First-principles data

Formula & Symmetry & System & Functional & Volume [Å³ per atom] & expt. \\
\hline
MgBeGe2P4 & I-4 & - & r2SCANh & 19.6 & - \\
LaWN3 & Cmcm & - & optB88-vdW & 15.5 & - \\
Zr$_4$GeC$_2$As & P-6m2, hexagonal & - & r²SCAN & 16.5 & - \\
NbW$_4$Mo & C2/m, monoclinic & uniaxial strain ∥ [010]: -3% & r²SCAN & 16.0 & - \\
monoclinic Al$_{2}$Na$_{2}$SSe$_{2}$Te & C2 & - & r²SCAN & 26.9 & - \\
Ag3P11 & Cm & - & GGA-PBEsol & 19.8 & volume = 20.31 Å³/atom (diffraction) \\
tetragonal CaN$_{2}$Sn & P4/nmm & - & PET-MAD-S 1.6 (machine-learned potential) & 15.7 & - \\
rhombohedral perovskite LaCuO$_3$ & - & uniaxial strain ∥ [11-20]: +2.4% & WC & 11.5 & unstrained LaCuO3 (R-3c): volume = 11.54 Å³/atom (diffraction) \\
SrAuGa$_3$ & I4mm, tetragonal & - & SCAN & 20.8 & - \\
Ag3SbO4 & P-43n & - & MACE-MPA-0 (machine-learned potential) & 16.0 & - \\
Sc$_2$CS & R3m, rhombohedral & -1% (0001) biaxial strain & vdW-DF & 15.7 & - \\
K$_2$TlCl$_3$ & Immm, orthorhombic & +1% (100) biaxial strain & r²SCAN & 32.2 & - \\